First-principles data

Task: estimate the r2SCAN result for cubic ordered Sn0.125Si0.875 (space group P-43m).
Answer: total magnetic moment per atom 0.0 μB/atom

Task: estimate the r2SCAN result for cubic ordered Ba0.5Sr0.5Hf0.5Zr0.5O3 (space group F-43m).
Answer: shear modulus μ 99 GPa and Young's modulus E 247 GPa

Task: estimate the r2SCAN result for a neutral oxygen vacancy in cubic Pr3ErO6 (space group Ia-3) (under oxygen-rich conditions).
Answer: formation enthalpy 6.5 eV

Q: What does r2SCAN give for triclinic Mn3CoRu9 (space group P1)?
A: The volume per atom is 13 Å3/atom.

Task: estimate the r2SCAN result for a (0 0 1)-oriented surface of orthorhombic Sm(CO3)(OH) (space group P2_12_12_1) (remark: 4f levels left out).
Answer: ionization energy 6.2 eV

Q: What does r2SCAN give for monoclinic Pd8Bi2Sb (space group C2/m)?
A: The shear modulus μ is 24 GPa and the Young's modulus E is 67 GPa.

Q: What does r2SCAN give for orthorhombic Ti3Cu4Al2(1 0 0) (space group Cmcm)?
A: The E_surf is 2.1 J m⁻².

Task: estimate the PBEsol result for trigonal Ti6CO2(2-1-12) (space group P-31m).
Answer: E_surf 2.3 J m⁻²

Task: estimate the r2SCAN result for orthorhombic barium tetraborate (BaB4O7) (space group Pnma).
Answer: shear modulus μ 127 GPa and Young's modulus E 307 GPa

Task: estimate the r2SCAN result for tetragonal ScMo2O6(2 1 1) (space group P4_2/mnm).
Answer: electron work function 4.6 eV

Q: What does a fit to the RPA's screening (on r²SCAN's bands) give for monoclinic LiZnBO3 (space group Cc)?
A: The inverse screening radius is 1.44 Å⁻¹.

Q: What does HSE06 give for X2-lutetium oxyorthosilicate (space group C2/c)?
A: The E_form is -3.5 eV/atom.

Q: What does r2SCAN give for Ba2YBiO6 (space group C2/m)?
A: The volume per atom is 16 Å3/atom.
Experiment gives Ba2YBiO6 (Fm-3m) a volume of 15.73 Å³/atom (diffraction).

Q: What does r2SCAN give for cubic Ca3Sn (space group Pm-3m)?
A: The ρ_calc is 3.18 g/cm^3, the atomisation energy per atom is 2.90 eV/atom and the N(E_F) is 0.085 per eV per atom.

Task: estimate the HSE06 result for chalcopyrite BeSnAs2.
Answer: E_form -0.2 eV/atom

Task: estimate the the study of a defect in DD-RSH-CAM (in r²SCAN+rVV10's lattice) result for a gallium antisite on the silver site in monoclinic AgZnGaTe3 (space group Cm).
Answer: DD-RSH-CAM donor transition level below the conduction band minimum 0.49 eV and distance of the deepest charge transition level from the closer band edge, calculated with DD-RSH-CAM 0.49 eV

Task: estimate the the study of a defect (r²SCAN+rVV10, against HSE06's band edges, with one trapped carrier's self-interaction removed) result for In on Cd's site in Mg2Cd2TeSe3 (space group C2).
Answer: formation energy of the defect with the Fermi level at mid-gap, under growth conditions that favour it -0.14 eV and formation energy of the defect on its preferred site (Fermi level at midgap, most favourable chemical potentials) -0.14 eV

Q: What does r²SCAN+rVV10 give for Sc5Se3 (space group Pnma)?
A: The ρ_calc is 4.95 g/cm^3, the energy relative to the most stable decomposition products is 123 meV per atom, the atomisation energy per atom is 4.92 eV/atom and the N(E_F) is 0.65 per eV per atom.

Task: estimate the HSE06, as a correction to r²SCAN+rVV10 result for a (0 0 1)-oriented surface of tetragonal silicon diselenide (SiSe2) (space group P4_2/nmc).
Answer: HSE06-calculated ionization energy (IE) 5.37 eV and HSE06 electron affinity 3.56 eV

Q: What does r²SCAN+rVV10 give for tetragonal Cu2SeBr(1 1 1) (space group I-42d)?
A: The E_surf is 0.4 J m⁻².

Task: estimate the r2SCAN result for tetragonal Sc4Ir3Zn(1 0 2) (space group I4/mmm).
Answer: E_surf 1.8 J m⁻²

Q: What does HSE06 give for monoclinic magnesium orthovanadate (Mg3V2O8) (space group C2/m)?
A: The theoretical band-gap energy is 4.7 eV.
Measurements on Mg3V2O8 (Cmce) find an optical gap of 3.85 eV (fundamental absorption boundary, optical absorption).

Task: estimate the r2SCAN result for triclinic CuTe8S7O32 (space group P1).
Answer: ρ_calc 4.01 g/cm^3, energy relative to the most stable decomposition products 131 meV per atom and atomisation energy per atom 3.82 eV/atom

Q: What does r2SCAN give for Sc8CN3 (space group R-3m)?
A: The bulk elastic modulus is 102 GPa.